DFT results

formula  symmetry  case  method  remark  result  observed
Te  P3121  -  DFT-LDA  doubtful: it relaxed to a cell whose proportions differ from the given one's by over 8%  atomic volume 32.2 Å³/atom  volume = 34.00 Å³/atom (diffraction)
Cd4HgSSe4  R3m  +1.6% biaxial strain in the (0001) plane, other dimensions held  Stillinger-Weber (force field)  without LO-TO splitting  top zone-centre optical mode 348 cm^-1  -
calcium orthogermanate  Fddd  -  DFT (PBEsol)  without LO-TO splitting  top zone-centre optical mode 738 cm^-1  -
Ag-Cu-Al compound AgCu<sub>3</sub>Al<sub>2</sub>  P3m1  -  PET-OMat-S (machine-learned potential)  without LO-TO splitting  top zone-centre optical mode 303 cm^-1  -
Na<sub>2</sub>Be<sub>2</sub>AsP  C2/m  -  DFT-LDA  -  atomic volume 17.0 Å³/atom  -
kesterite Cu2ZnSnSe4  I-4  at 1.5 GPa  HSE06 hybrid DFT  -  calculated band gap 0.85 eV  Cu2ZnSnSe4 (tetragonal (kesterite or stannite), I-4) at ambient pressure: band gap = 0.95 eV (300 K, spectroscopic ellipsometry)
Pt-Ni-Ag compound Pt<sub>8</sub>NiAg  P2/m  -  PET-OMat-S (machine-learned potential)  -  atomic volume 15.3 Å³/atom  -
Ga<sub>2</sub>TeSH<sub>2</sub>  P1  -  rVV10  doubtful: the cell and its end members may not have kept one structure  enthalpy of mixing ΔH<sub>mix</sub> from the P1 end members GaSH and GaTeH 16.70 meV atom⁻¹  -
Zr2ZnAl  P4/mmm  -  DFT (PBEsol)  -  elastic stiffness c13 91.75 GPa; elastic stiffness c33 150.5 GPa; elastic stiffness c44 90.36 GPa; intraband plasma frequency ω<sub>p</sub> (isotropic average) 4.458 eV; in-plane Drude plasma frequency 4.992 eV; bare c-axis plasma frequency ω<sub>p</sub>,c 3.129 eV  -
trichromium silicide  Fm-3m  [001] axis strained uniaxially by +0.8%  SevenNet-0 (machine-learned potential)  without LO-TO splitting  top zone-centre optical mode 320 cm^-1  -
galena (lead sulfide)  Fm-3m  +3% [110] uniaxial strain, lateral dimensions fixed  r2SCAN+rVV10  -  strain energy 7.112 meV atom⁻¹; stress along the uniaxial loading direction (positive for tension) 2.827 GPa  -
yttrium nickel zinc carbide Y<sub>2</sub>NiZnC  P4/mmm  -  DFT (PBEsol)  -  elastic stiffness c33 261.7 GPa; elastic stiffness c44 43.43 GPa; intraband plasma frequency ω<sub>p</sub> (isotropic average) 3.821 eV; in-plane Drude plasma frequency 3.611 eV; bare c-axis plasma frequency ω<sub>p</sub>,c 4.210 eV; direction-averaged resistivity scaling figure of merit (ρ<sub>0λ</sub>) 13.64 10⁻¹⁶ Ω m²  -